{"compound": "LaBN2", "space_group": "No. 2", "experiment": "volume 12.64 Å³/atom (diffraction)", "method": "DFT-PBEsol", "volume [Å³ per atom]": 12.4}
{"compound": "ferberite (FeWO4)", "space_group": "P2/c", "system": "+1.6% uniaxial strain along [001]", "experiment": "unstrained FeWO4 (P2/c): volume 11.13 Å³/atom (diffraction)", "method": "DFT-PBE", "volume [Å³ per atom]": 11.4}
{"compound": "Ir2Cu", "space_group": "No. 140", "system": "ε_biax = -2% in the (001) plane", "method": "DFT-PBEsol", "lattice constant a [Å]": 5.995, "lattice constant c [Å]": 4.422, "density [g/cm³]": 18.73, "mean distance to the nearest neighbour [Å]": 2.397, "shortest distance from Ir to its first shell of neighbours [Å]": 2.490, "longest distance from Ir to its first shell of neighbours [Å]": 2.826}
{"compound": "InGa5Sb6", "space_group": "No. 8", "method": "revPBE", "remark": "doubtful: it includes the strain energy of another functional's geometry", "formation energy [eV per atom]": -0.13}
{"compound": "lanthanum aluminum germanide", "space_group": "No. 109", "system": "+0.75% uniaxial strain parallel to [110]", "method": "DFT-PBE", "density of states within about 0.2 eV of the Fermi level [states/eV per atom]": 0.244, "energy relative to the unstrained cell [meV/atom]": 0.562, "uniaxial stress, positive in tension [GPa]": 0.902}
{"compound": "NdCrCo3C", "space_group": "P6/mmm", "method": "DFT-PBE", "volume [Å³ per atom]": 12.8}
{"compound": "B2 ScAl", "space_group": "No. 221", "system": "ε_biax = -1.2% in the (001) plane", "method": "DFT (LDA)", "volume [Å³ per atom]": 18.1}
{"compound": "Ti4MnBi2", "space_group": "No. 140", "method": "DFT-PBE", "formation energy [eV per atom]": -0.27}
{"compound": "NiPt", "space_group": "No. 221", "method": "DFT-PBEsol", "remark": "doubtful: it includes the strain energy of another functional's geometry", "energy relative to the P2 structure [meV/atom]": 45.99}
{"compound": "STO", "space_group": "No. 74", "system": "ε_biax = -2.4% in the (001) plane", "experiment": "SrTiO3 (perovskite): band gap 3.2 eV (n-type anode, band-gap light photon energy)", "method": "r²SCAN+rVV10", "calculated band gap [eV]": 2.34}
{"compound": "silver ferrite", "space_group": "No. 63", "system": "+3% [100] uniaxial strain, lateral dimensions fixed", "method": "DFT-PBE", "remark": "doubtful", "uniaxial stress, positive in tension [GPa]": 4.902}
{"compound": "Mg2CdZnS4", "space_group": "No. 99", "method": "DFT-PBEsol", "lowest optical phonon at the zone centre (negative if imaginary) [cm⁻¹]": -48.39}
{"compound": "CsCl-type ZrRu", "experiment": "formation enthalpy -150 kJ/mol (calorimetry)", "method": "DFT-PBE", "remark": "doubtful: it includes the strain energy of another functional's geometry", "formation energy [eV per atom]": -0.64}
{"compound": "Cd4SeSTe2", "space_group": "No. 6", "system": "ε_biax = +2.4% in the (001) plane", "method": "Stillinger-Weber (force field)", "energy relative to the unstrained cell [meV/atom]": 9.608, "mean in-plane stress, positive in tension [GPa]": 2.105}
{"compound": "CaMgCl4", "space_group": "No. 12", "system": "ordered, space group C2/m, 67% unlike pairs", "method": "DFT-HSE06", "calculated band gap [eV]": 6.46}
{"compound": "SnTe2", "system": "sheet", "method": "r²SCAN+SOC", "remark": "without LO-TO splitting", "highest zone-center phonon [cm⁻¹]": 196}
{"compound": "InAl2P3", "space_group": "No. 44", "method": "DFT-PBEsol", "lowest optical phonon at the zone centre (negative if imaginary) [cm⁻¹]": 86.66, "mean electronic relative permittivity": 9.092, "long-wavelength refractive index (mean over directions)": 3.015}
{"compound": "CoPd3", "space_group": "No. 123", "system": "at 4 GPa", "experiment": "CoPd3 (alloy, Fm-3m) at ambient pressure: saturation moment per atom 0.85 μB (magnetic induction)", "method": "DFT (LDA)", "magnetic moment [μB per atom]": 0.64}
{"compound": "SrRuO3", "space_group": "I4/mcm", "system": "+2% uniaxial strain along [110]", "experiment": "unstrained SrRuO3 (orthorhombic perovskite, Pnma): saturation moment per atom 0.32 μB (single crystal, magnetization)", "method": "DFT-PBE", "magnetic moment [μB per atom]": 0.37}
{"compound": "BeZnS2", "space_group": "No. 160", "system": "ε_biax = +2% in the (0001) plane", "method": "AM05", "electron effective mass [electron masses]": 0.39}
{"compound": "Mg4CuO5", "space_group": "No. 87", "method": "DFT-r2SCAN", "formation energy [eV per atom]": -2.48}
{"compound": "Ca2ZrTiO6", "space_group": "No. 38", "method": "DFT-HSE06", "calculated band gap [eV]": 4.63}
{"compound": "Tl3ClBr2", "space_group": "No. 187", "system": "ε_biax = +1.2% in the (0001) plane", "method": "rSCAN", "hole mass (harmonic mean over directions) [m_e]": 0.449}
{"compound": "ordered Ta0.5Nb0.5P", "space_group": "No. 174", "method": "PET-OMAD-S (machine-learned potential)", "shear modulus (Hill average) [GPa]": 46.69, "Young's modulus (Hill average) [GPa]": 126.4, "elastic constant C11 [GPa]": 173.6, "elastic constant C12 [GPa]": 130.7, "elastic constant C13 [GPa]": 107.6, "elastic constant C33 [GPa]": 270.4}